Pd1 Sr1 Tl2 [Cmcm] / r2SCAN+rVV10 / energy of formation: -0.50 eV/atom
As1 K1 Zn1 [I4_1md] / r2SCAN+rVV10 / net moment: 0.00 μB/atom
Tl5Se2Br [I4/mcm] / r2SCAN / shear modulus: 11 GPa / Young's modulus: 29 GPa
In1 N3 [I4/mcm] / r2SCAN / energy of formation: 0.47 eV/atom
B2 Ni2 Ta1 W1 [P2_1/m] / PBE / density: 13.00 g/cm³ / energy above competing phases: 16 meV/atom / cohesive energy: 6.92 eV/atom / states at Fermi level: 0.53 per eV per atom
Au3 V1 [P4/mmm] / LDA / net moment: 0.00 μB/atom
Mg1 Pb1 Te4 Tl2 [I-42m] / HSE06 / calculated least direct gap: 0.36 eV
Si9O16(OH)4 [I-4] / r2SCAN / electronic permittivity by r2SCAN: 2.14
K2NiF4-type Sr2MnO4, start: r²SCAN / G0W0 from r2SCAN / band gap by G0W0 from r2SCAN: 2.56 eV / least direct gap within one spin by G0W0 from r2SCAN: 2.58 eV / splitting of the conduction edge between the spins by G0W0 from r2SCAN: 0.00 eV / splitting of the valence edge between the spins by G0W0 from r2SCAN: 0.00 eV
Ta5 Zn18 [P-3m1] / r2SCAN / volume: 15.2 Å³/atom
Ag2 Ba1 S4 Sn1 [I222] / HSE06 / calculated band gap: 1.44 eV; vs lab value: band gap = 1.77 eV (powder, UV-Vis-NIR diffuse reflectance)
Bi1 Cl6 Y1 [P-3] / r2SCAN+rVV10 / density: 4.37 g/cm³ / energy above competing phases: 5 meV/atom / cohesive energy: 3.80 eV/atom